First-principles data

* C18H10Cl2O2S2 (space group P-1), -0.75% uniaxial strain along [100]: rVV10 V/N 11 Å^3/atom [expt.: unstrained C18H10Cl2O2S2 (P-1): volume = 11.20 Å³/atom (130 K, diffraction)]
* Au₆CuPd (space group I4/mmm): EAM (force field) V/N 16 Å^3/atom
* As₃Hf₂Mg₂Pt₄Sb (space group C2), -1.6% equibiaxial strain in (001): optPBE-vdW V/N 20 Å^3/atom
* Cu₅NiPt₄ (space group P4/mmm), -1% equibiaxial strain in (001): GGA-PBEsol V/N 13 Å^3/atom
* Mo₃S₆Te₂Ti (space group P3m1), +1.6% equibiaxial strain in (0001): rev-vdW-DF2 V/N 20 Å^3/atom
* Cs2InBiBr6 (space group Fm-3m), -1% biaxial strain in the (001) plane: r²SCAN V/N 40 Å^3/atom
* Al₂MgSnZn (space group I4mm): PET-OMAD-S (machine-learned potential) V/N 20 Å^3/atom
* Al₇AsSb₆ (space group I-4m2): GGA-PBEsol V/N 28 Å^3/atom
* CuO₆Sr₂Te (space group I4/m): GGA-PBEsol V/N 12 Å^3/atom [expt.: volume = 12.49 Å³/atom (diffraction)]
* Co₈Cu₄SiSn₃ (space group R-3m): r²SCAN (remark: doubtful) V/N 12 Å^3/atom
* BaCaO₆Ti₂ (space group P4mm): r2SCAN+rVV10 V/N 12 Å^3/atom
* Ge₅Si₅Sn₆ (space group P3m1): GGA-PBEsol V/N 26 Å^3/atom
* Al₃Co₂ (space group P-3m1): OFR2 V/N 13 Å^3/atom
* Hf₂PdSb₃ (space group P-4m2): PET-OMat-S (machine-learned potential) V/N 22 Å^3/atom
* ZnHg2SSe2 (space group P3m1), at 6 GPa: r²SCAN V/N 20 Å^3/atom
* PbBi2S4 (space group R-3m), -2% biaxial strain in the (0001) plane: vdW-DF-C09 V/N 25 Å^3/atom [expt.: unstrained PbBi2S4 (Pnma): volume = 25.03 Å³/atom (diffraction)]
* Cd₃HgSe₈Zn₄ (space group R3m), external pressure of 6 GPa: GGA-PBEsol V/N 23 Å^3/atom
* Al₃As₆BGa₂ (space group Cm), -1.2% equibiaxial strain in (010): r²SCAN V/N 21 Å^3/atom
* NaCl-type LaN: LDA V/N 18 Å^3/atom [expt.: volume = 18.62 Å³/atom (diffraction)]
* BaIr₂O₆Sr (space group P3m1): SevenNet-l3i5 (machine-learned potential) V/N 15 Å^3/atom
* ZrTi2W (space group P4/mmm): r²SCAN V/N 18 Å^3/atom
* Ca2TiO4 (space group P4122): GGA-PBEsol V/N 13 Å^3/atom
* Bi₂SbZr₃ (space group Cmcm), uniaxially strained by -1.5% along [010]: r²SCAN V/N 25 Å^3/atom
* Cd2MgSSe2 (space group P-3m1): PET-OMAD-S (machine-learned potential) V/N 21 Å^3/atom